First-principles data

r²SCAN predicts that plutonium(III) oxysulfide (Pu₂O₂S) (space group P3̄m1, trigonal) has a volume of 18 Å³/atom. In experiments on it, the volume is 18.13 Å³/atom (diffraction).